{"compound": "CoZnZr₂", "space_group": "P4/mmm", "method": "DFT (r2SCAN)", "remark": "not the ground state; doubtful", "mean atomic volume [Å3/atom]": 17.1}
{"compound": "C₂TaTi₃Zn₂", "space_group": "P3m1", "method": "RPA@r2SCAN", "ΔE_f [eV/atom]": -0.54}
{"compound": "rock-salt yttrium monoselenide", "system": "at 3 GPa", "method": "SevenNet-0 (machine-learned potential)", "mean atomic volume [Å3/atom]": 23.4, "experimental value": "YSe (Fm-3m) at ambient pressure: volume = 23.76 Å³/atom (diffraction)"}
{"compound": "zirconium molybdate", "space_group": "P-3m1", "system": "at 6 GPa", "method": "rev-vdW-DF2", "theoretical smallest valence-to-conduction band gap at the same k-point [eV]": 3.059}
{"compound": "chromium(III) oxychloride", "system": "2D sheet, uniaxial strain of -1% in the sheet plane, transverse to the shortest primitive vector", "method": "DFT (PBEsol)", "magnetic moment [μB per atom]": 1.00}
{"compound": "Au₂GeSe₃", "space_group": "Cc", "method": "TASK", "directional harmonic mean hole mass ⟨1/m_h*⟩⁻¹ [m0]": 0.801}
{"compound": "C₁₂H₄Br₄Se₂S₄", "space_group": "P-1", "method": "rVV10", "ΔE_f [eV/atom]": 0.12}
{"compound": "lithium orthotantalate", "space_group": "I-43m", "method": "DFT (PBEsol)", "median optical transition energy [eV]": 8.796}
{"compound": "chromium dinitride", "space_group": "P6₃/mmc", "method": "DFT (r2SCAN)", "isotropic shear modulus μ (Hill approximation) [GPa]": 243.8, "aggregate Young's modulus Y (VRH) [GPa]": 593.6, "elastic modulus C11 [GPa]": 543.0, "elastic modulus C12 [GPa]": 180.1, "elastic modulus C13 [GPa]": 166.1}
{"compound": "C₆H₈N₂", "space_group": "P2₁/c", "system": "at 6 GPa", "method": "rVV10", "mean atomic volume [Å3/atom]": 6.9, "experimental value": "C6H8N2 (P21/c) at ambient pressure: volume = 9.21 Å³/atom (296 K, diffraction)"}
{"compound": "CoTi₄Zr", "space_group": "P4/mmm", "method": "DFT (r2SCAN)", "mean atomic volume [Å3/atom]": 16.8}
{"compound": "HfZrTi2Nb4Ge4", "space_group": "Amm2", "system": "+1% uniaxial strain along [100]", "method": "vdW-DF2", "D(E) averaged from about 0.4 eV below to about 0.4 eV above E_F [states/eV per atom]": 0.587}
{"compound": "LiAgScAlS4", "space_group": "I-4", "method": "PET-OMat-S (machine-learned potential)", "mean atomic volume [Å3/atom]": 22.3}
{"compound": "Sr3MoSe6", "space_group": "C2/m", "method": "revTPSS", "remark": "doubtful: a missing or small moment may come from starting with too little spin, or none", "theoretical electronic band gap [eV]": 0.00}
{"compound": "RhV", "space_group": "Cmmm", "system": "uniaxial strain ∥ [010]: -2.25%", "method": "revTPSS", "theoretical electronic band gap [eV]": 0.00}
{"compound": "BiCl₆CsMn", "space_group": "P312", "method": "DFT (PBEsol)", "remark": "doubtful", "effective mass of electrons [m0]": 6.57}